Q: What does DFT-LDA give for the (11-20) surface of BaCu<sub>2</sub>Si<sub>2</sub>Sr in P-3m1 (t<sub>film</sub> = 6.1 Å) (remark: doubtful: it includes the strain energy of another functional's geometry)?
A: The surface energy is 1.11 J/m2.

Task: estimate the r²SCAN result for a neutral In-site vacancy (V<sub>In</sub>) (next to 1 Ag, 12 Cu and 3 In) in AgCu<sub>8</sub>In<sub>3</sub> in Cm (36 atoms/cell).
Answer: density of states within about 0.4 eV of the Fermi level 0.345 states/eV per atom

Q: What does GGA-PBEsol give for the (100) surface of Cs3PtO4 in I4/mmm (13.5 Å film)?
A: The density of states within about 0.2 eV of the Fermi level is 1.419 states/eV per atom.

Task: estimate the WC result for BaZnGe3 in I4mm.
Answer: density of states within about 0.4 eV of the Fermi level 0.320 states/eV per atom

Q: What does r²SCAN give for the (001) surface of Rh4Pd in Immm (20.2 Å film)?
A: The mean distance to the nearest neighbour is 2.632 Å, the distance between the film's outermost nuclei is 18.71 Å and the shortest distance between two atoms is 2.585 Å.

Q: What does BLYP give for a Rh atom occupying a Sn lattice site (Rh<sub>Sn</sub>) in ilmenite-type cadmium metastannate (sublattice concentration 1/8)?
A: The computed widest gap near the Fermi level is 0.676 eV and the computed gap between filled and empty levels is 0.000 eV.
In the lab, undoped CdSnO3 (ilmenite, R-3) shows a band gap of 3.07 eV.

Q: What does BEEF-vdW give for WRu5Si4 in P4/mmm (remark: doubtful)?
A: The density of states within about 0.4 eV of the Fermi level is 0.302 states/eV per atom.

Q: What does r²SCAN give for Mn<sub>3</sub>Sn<sub>2</sub> in R-3m (remark: not the ground state; doubtful)?
A: The shear modulus (Hill average) is 42.22 GPa, the Young's modulus (Hill average) is 101.0 GPa, the elastic constant C11 is 115.6 GPa, the elastic constant C12 is 37.86 GPa, the elastic constant C13 is 22.51 GPa and the elastic constant C33 is 103.7 GPa.

Task: estimate the GGA-PBEsol result for a neutral S vacancy (next to 1 Ta) in a sheet of TaSnPtS6 (27-atom cell).
Answer: height between the outermost atoms 3.093 Å, mean outward shift of the defect site's first shell of neighbours 0.599 Å and largest shift of a host atom 0.603 Å

Task: estimate the r2SCAN+rVV10 result for a sheet of IrNi3Se8 in P-3m1 (1 layer).
Answer: density of states within about 0.2 eV of the Fermi level 0.531 states/eV per atom

Task: estimate the r²SCAN result for Al<sub>2</sub>SiTe in I-42d.
Answer: volume 26.4 Å³/atom

Task: estimate the r²SCAN result for AlLa<sub>2</sub>O<sub>6</sub>Y in R-3.
Answer: lattice constant a 5.754 Å and lattice constant c 13.64 Å

Task: estimate the HSE result for a neutral Al-site vacancy (V<sub>Al</sub>) (8-fold site) in Al<sub>2</sub>Co<sub>2</sub>Cu<sub>2</sub>HfTi in P-4m2 (32 atoms/cell).
Answer: density of states within about 0.4 eV of the Fermi level 0.556 states/eV per atom

Q: What does PBEsol+DMFT give for a neutral Co-site vacancy (V<sub>Co</sub>) (next to 6 Al and 6 Co) in AgAl<sub>2</sub>Co<sub>2</sub> in R3m (35 atoms/cell)?
A: The largest lasting moment of a d shell in the paramagnet is 0.769 μB and the largest instantaneous moment of a d shell is 1.581 μB.

Q: What does r2SCAN+D4 give for an As atom occupying a S lattice site (As<sub>S</sub>) (site 1 of 5) in HgS<sub>5</sub>Se<sub>2</sub>Zn<sub>6</sub> in Cm (sublattice concentration 1/15) (remark: doubtful: it includes the strain energy of another functional's geometry)?
A: The substitution energy is 2.59 eV.

Task: estimate the GGA-PBEsol result for Cd4HgTe5 in Cm.
Answer: volume 34.2 Å³/atom

Task: estimate the HISS result for AuCs<sub>2</sub>CuI<sub>6</sub> in I4/mmm.
Answer: computed band gap 1.88 eV

Q: What does GGA-PBEsol give for gallium sesquisulfide (Ga<sub>2</sub>S<sub>3</sub>) in I4<sub>1</sub>md?
A: The volume is 24.3 Å³/atom.
Experimentally, Ga2S3 (Cc) has a volume of 21.34 Å³/atom (294 K, diffraction).

Q: What does HSE give for the (11-20) surface of AlAs<sub>4</sub>BGa<sub>2</sub> in R3m (t<sub>film</sub> = 9.6 Å)?
A: The computed band gap is 1.21 eV.

Q: What does vdW-DF3-opt2 give for the (010) surface of anti-PbCl2-type dirubidium telluride (t<sub>film</sub> = 8.2 Å) (remark: doubtful: it includes the strain energy of another functional's geometry)?
A: The surface energy is 0.30 J/m2.

Task: estimate the r²SCAN result for a neutral In-site vacancy (V<sub>In</sub>) (site 2 of 3) in GaIn<sub>6</sub>P<sub>7</sub> in P1 (28 atoms/cell).
Answer: mean outward shift of the defect site's first shell of neighbours -0.061 Å and largest shift of a host atom 0.263 Å

Task: estimate the r²SCAN result for Sn substituting for Ga (site 3 of 3) in InGa4Al3P8 in Pm (1 in 8) (remark: doubtful).
Answer: substitution energy 1.93 eV

Q: What does GGA-PBEsol give for In<sub>2</sub>MgSr<sub>8</sub> in Immm?
A: The density of states within about 0.4 eV of the Fermi level is 0.898 states/eV per atom.

Q: What does MACE-MPA-0 (machine-learned potential) give for FeLa<sub>2</sub>MgSSe<sub>5</sub> in P1?
A: The volume is 24.0 Å³/atom.

Q: What does PET-OMat-S (machine-learned potential) give for a Na atom occupying a Cd lattice site (Na<sub>Cd</sub>) in cadmium indium oxide (CdIn<sub>2</sub>O<sub>4</sub>) in I4<sub>1</sub>/amd (sublattice concentration 1/4)?
A: The substitution energy is 0.38 eV.

Task: estimate the GGA-PBEsol result for AlV<sub>5</sub> in Cmmm.
Answer: computed band gap 0.00 eV

Task: estimate the PBEsol+DMFT result for the (100) surface of CoNi<sub>5</sub>Rh<sub>4</sub> in C2/m (t<sub>film</sub> = 6.4 Å).
Answer: computed band gap 0.00 eV

Task: estimate the PET-OMat-S (machine-learned potential) result for a neutral Mg-site vacancy (V<sub>Mg</sub>) in MgPdZnZr in F-43m (32-atom cell, μ<sub>i</sub> = μ<sub>i</sub>(pure element)).
Answer: formation energy 2.22 eV

Task: estimate the HSE result for Re substituting for Hf in rock-salt HfN in Fm-3m (1 in 16).
Answer: substitution energy 4.64 eV

Q: What does vdW-DF3-opt2 give for the (010) surface of HfZrCu3 in Cmcm (12.6 Å film) (remark: doubtful: it includes the strain energy of another functional's geometry)?
A: The surface energy is 1.98 J/m2.

Q: What does SCAN+rVV10 give for a Sr atom occupying an Y lattice site (Sr<sub>Y</sub>) in GaScY in P4/nmm (sublattice concentration 1/8)?
A: The density of states within about 0.4 eV of the Fermi level is 1.096 states/eV per atom.

Q: What does HSE give for the (11-20) surface of SrHfP2 in R3m (11.5 Å film)?
A: The computed smallest direct gap is 0.618 eV.